First-principles data

With r²SCAN+rVV10, we obtain for the calcium scandium indium chloride CaScInCl6 in P-31c, trigonal a V/N of 29.3 Å³/atom. With r2SCAN, we obtain for La3CuO2S3 in Pnma a V/N of 19.3 Å³/atom. In the lab, it shows a volume of 19.20 Å³/atom (diffraction).